Calculated properties

Hf₂Sc₄Si₆O₁₉N₂ (C2/m, No. 12)
functional: first-order quasi-harmonic phonons in HSE06 (with r2SCAN's k-mesh correction)
volume at 300 K with vibrations by HSE06: 11.73 Å³ per atom
share of the positive part of the expansion at 300 K that modes with a negative Grüneisen parameter cancel, by HSE06: 28 %

TiPt₂O₆ (P4₂/mnm, No. 136)
functional: first-order quasi-harmonic phonons in HSE06 (with r2SCAN's k-mesh correction)
volume at 300 K with vibrations by HSE06: 10.67 Å³ per atom
share of the positive part of the expansion at 300 K that modes with a negative Grüneisen parameter cancel, by HSE06: 10 %

B3 zinc(II) oxide
functional: first-order quasi-harmonic phonons in HSE06 (with r2SCAN's k-mesh correction)
volume at 300 K with vibrations by HSE06: 12.03 Å³ per atom
share of the positive part of the expansion at 300 K that modes with a negative Grüneisen parameter cancel, by HSE06: 23 %
experiment: ZnO (P63mc): volume = 11.90 Å³/atom (298 K, diffraction)

delafossite copper scandium oxide (R-3m, No. 166)
functional: first-order quasi-harmonic phonons in HSE06 (with r2SCAN's k-mesh correction)
volume at 300 K with vibrations by HSE06: 12.89 Å³ per atom
share of the positive part of the expansion at 300 K that modes with a negative Grüneisen parameter cancel, by HSE06: 19 %
experiment: volume = 12.75 Å³/atom (diffraction)

anatase-type zirconium dioxide
functional: first-order quasi-harmonic phonons in HSE06 (with r2SCAN's k-mesh correction)
volume at 300 K with vibrations by HSE06: 14.31 Å³ per atom
share of the positive part of the expansion at 300 K that modes with a negative Grüneisen parameter cancel, by HSE06: 44 %
experiment: ZrO2 (P21/c): volume = 11.74 Å³/atom (diffraction)

LaSi₃N₅ (P2₁2₁2₁, No. 19)
functional: first-order quasi-harmonic phonons in HSE06 (with r2SCAN's k-mesh correction)
volume at 300 K with vibrations by HSE06: 11.91 Å³ per atom
share of the positive part of the expansion at 300 K that modes with a negative Grüneisen parameter cancel, by HSE06: 0.00 %

Ga₄SbSi₃P₃N₁₂ (P-43n, No. 218)
functional: first-order quasi-harmonic phonons in HSE06 (with r2SCAN's k-mesh correction)
volume at 300 K with vibrations by HSE06: 12.71 Å³ per atom
share of the positive part of the expansion at 300 K that modes with a negative Grüneisen parameter cancel, by HSE06: 8 %
thermal expansion along a at 300 K by HSE06: 2.0 10⁻⁶/K
thermal expansion along b at 300 K by HSE06: 2.0 10⁻⁶/K
thermal expansion along c at 300 K by HSE06: 2.0 10⁻⁶/K
lowest thermal expansion in any direction at 300 K by HSE06: 2.0 10⁻⁶/K

praseodymium borate (Pnma, No. 62)
functional: first-order quasi-harmonic phonons in HSE06 (with r2SCAN's k-mesh correction)
volume at 300 K with vibrations by HSE06: 12.22 Å³ per atom
share of the positive part of the expansion at 300 K that modes with a negative Grüneisen parameter cancel, by HSE06: 0.00 %

TiO2-II (Pbcn)
functional: first-order quasi-harmonic phonons in HSE06 (with r2SCAN's k-mesh correction)
volume at 300 K with vibrations by HSE06: 10.21 Å³ per atom
thermal expansion along a at 300 K by HSE06: 6.2 10⁻⁶/K
thermal expansion along b at 300 K by HSE06: 5.0 10⁻⁶/K
thermal expansion along c at 300 K by HSE06: 8.8 10⁻⁶/K
share of the positive part of the expansion at 300 K that modes with a negative Grüneisen parameter cancel, by HSE06: 1 %
highest thermal expansion in any direction at 300 K by HSE06: 8.8 10⁻⁶/K
experiment: TiO2 (P42/mnm): volume = 10.39 Å³/atom (diffraction); TiO2 (phase not stated): linear thermal expansion coefficient = 7 10⁻⁶/K (in the basal plane), linear thermal expansion coefficient = 8.8 10⁻⁶/K (along c, 300 K)

ZnP2N4 (R-3)
functional: first-order quasi-harmonic phonons in HSE06 (with r2SCAN's k-mesh correction)
volume at 300 K with vibrations by HSE06: 10.65 Å³ per atom
share of the positive part of the expansion at 300 K that modes with a negative Grüneisen parameter cancel, by HSE06: 1 %

SrLa2O4 (Fd-3m)
functional: first-order quasi-harmonic phonons in HSE06 (with r2SCAN's k-mesh correction)
volume at 300 K with vibrations by HSE06: 19.68 Å³ per atom
share of the positive part of the expansion at 300 K that modes with a negative Grüneisen parameter cancel, by HSE06: 8 %

Mg₄B₆O₁₂Te (I-43m, No. 217)
functional: first-order quasi-harmonic phonons in HSE06 (with r2SCAN's k-mesh correction)
volume at 300 K with vibrations by HSE06: 10.42 Å³ per atom
share of the positive part of the expansion at 300 K that modes with a negative Grüneisen parameter cancel, by HSE06: 23 %

Mg2GeO4 (I-42d)
functional: first-order quasi-harmonic phonons in HSE06 (with r2SCAN's k-mesh correction)
volume at 300 K with vibrations by HSE06: 12.23 Å³ per atom
share of the positive part of the expansion at 300 K that modes with a negative Grüneisen parameter cancel, by HSE06: 50 %
experiment: Mg2GeO4 (Fd-3m): volume = 10.01 Å³/atom (diffraction)

zircon (ZrSiO₄)
functional: first-order quasi-harmonic phonons in HSE06 (with r2SCAN's k-mesh correction)
volume at 300 K with vibrations by HSE06: 10.97 Å³ per atom
share of the positive part of the expansion at 300 K that modes with a negative Grüneisen parameter cancel, by HSE06: 14 %
experiment: volume = 10.99 Å³/atom (diffraction)

Ta3V3C (Fd-3m)
functional: first-order quasi-harmonic phonons in HSE06 (with r2SCAN's k-mesh correction)
volume at 300 K with vibrations by HSE06: 14.25 Å³ per atom
share of the positive part of the expansion at 300 K that modes with a negative Grüneisen parameter cancel, by HSE06: 0.00 %

chalcopyrite BeGeN₂
functional: first-order quasi-harmonic phonons in HSE06 (with r2SCAN's k-mesh correction)
volume at 300 K with vibrations by HSE06: 9.23 Å³ per atom
share of the positive part of the expansion at 300 K that modes with a negative Grüneisen parameter cancel, by HSE06: 1 %

ZrHf₇O₁₆ (P-1, No. 2)
functional: first-order quasi-harmonic phonons in HSE06 (with r2SCAN's k-mesh correction)
volume at 300 K with vibrations by HSE06: 11.68 Å³ per atom
share of the positive part of the expansion at 300 K that modes with a negative Grüneisen parameter cancel, by HSE06: 1 %

NbYN₂ (P6₃/mmc, No. 194)
functional: first-order quasi-harmonic phonons in HSE06 (with r2SCAN's k-mesh correction)
volume at 300 K with vibrations by HSE06: 12.07 Å³ per atom
share of the positive part of the expansion at 300 K that modes with a negative Grüneisen parameter cancel, by HSE06: 0.00 %

MoPr₂B₂O₉ (P-1, No. 2)
functional: first-order quasi-harmonic phonons in HSE06 (with r2SCAN's k-mesh correction)
volume at 300 K with vibrations by HSE06: 13.16 Å³ per atom
share of the positive part of the expansion at 300 K that modes with a negative Grüneisen parameter cancel, by HSE06: 1 %
experiment: volume = 12.74 Å³/atom (291 K, diffraction)

AlCrVTi (F-43m, No. 216)
functional: hybrid HSE06, at 300 K with vibrations
volume at 300 K with vibrations by HSE06: 15.42 Å³ per atom